formula, symmetry, system, method, remark, result, measured
monoclinic ZnH4O2Br2, C2/m, -, DFT-PBEsol, -, volume 13.9 Å³/atom, ZnH4O2Br2 (Immm): volume = 15.95 Å³/atom (diffraction)
La2O3, Pnma, -, MACE-MPA-0+D3(BJ) (machine-learned potential), -, volume 15.6 Å³/atom, La2O3 (Ia-3): volume = 18.62 Å³/atom (diffraction)
trigonal RbMgSbCl6, P312, -, DFT-HSE06, -, formation energy -1.55 eV/atom, -
tetragonal Zn5GaSn, P4/mmm, -, DFT (LDA), -, formation energy 0.17 eV/atom, -
Ag4LiI5, R-3m, -, HISS+SOC, -, calculated band gap 2.34 eV, -
SrCa2PbTe4, P2/m, -, DFT-r2SCAN, -, static dielectric constant 20.1, -
cubic Ba3MgN, Pm-3m, -, optB88-vdW, -, density of states within about 0.2 eV of the Fermi level 1.088 states/eV per atom, -
CuAlBr4, I-4, -, SOGGA, -, mean electron effective mass 0.33 m_e, -
Hg3ZnSeTe3, Pmm2, "+2.4% biaxial strain in the (001) plane, other dimensions held", PET-OMAD-S (machine-learned potential), -, "energy relative to the unstrained cell 9.972 meV/atom; mean in-plane stress, positive in tension 2.014 GPa", -
rhombohedral NiPtF6, R-3, -, DFT-r2SCAN, -, volume 11.9 Å³/atom, volume = 12.00 Å³/atom (diffraction)
La2OTe2, Ibam, -, MACE-MPA-0 (machine-learned potential), -, volume 28.3 Å³/atom, -
orthorhombic BaSr3SbBr5, Imm2, -, DFT-PBEsol, -, transverse speed of sound in a polycrystal 1.725 km/s; elastic Debye temperature 173.0 K, -
tetragonal ordered BeS0.5Se0.5, I-42d, at 8 GPa, DFT-PBEsol, -, calculated smallest direct gap 2.425 eV, -
monoclinic SbAsTe3, C2/m, -, r2SCAN+D3(BJ), -, lattice constant a 14.71 Å; lattice constant b 4.149 Å; lattice constant c 10.33 Å; density 6.146 g/cm³; mean distance to the nearest neighbour 2.806 Å; β of the conventional cell 96.73 °, -
rock-salt AgCl, Fm-3m, +1.6% uniaxial strain along [111], DFT-PBEsol, -, "energy relative to the unstrained cell 0.225 meV/atom; uniaxial stress, positive in tension 0.226 GPa", -
monoclinic GaCl2Br, C2/m, at 4.5 GPa, rVV10, without LO-TO splitting, highest zone-center phonon frequency 425 cm-1, -
orthorhombic V5Ru, Cmmm, -, DFT (LDA), -, density of states within about 0.2 eV of the Fermi level 0.964 states/eV per atom, -
trigonal PdAuIn2, P-3m1, -, vdW-DF-cx, -, formation energy -0.32 eV/atom, -
monoclinic La6AsP3Se2, C2, +2.4% biaxial strain in the (100) plane, HISS+SOC, -, calculated band gap 0.00 eV, -
orthorhombic AgAuIn2, Amm2, -, DFT-HSE06, doubtful: it includes the strain energy of another functional's geometry, formation energy -0.12 eV/atom, -
hexagonal Zn7Sb, P-6m2, -, DFT-PBEsol, without LO-TO splitting, highest zone-center phonon frequency 199 cm-1, -
trigonal InGaTe, P3m1, -, r2SCAN+SOC, -, density of states within about 0.2 eV of the Fermi level 0.307 states/eV per atom; mean Fermi velocity 8.143 10⁵ m/s, -
Ta10NiPt, C2/m, -, DFT-r2SCAN, -, density of states within about 0.4 eV of the Fermi level 0.873 states/eV per atom; highest zone-centre vibration of the computed cell 189.3 cm⁻¹, -
monoclinic TiZr2S6, C2/m, -, DFT (LDA), -, volume 19.8 Å³/atom, -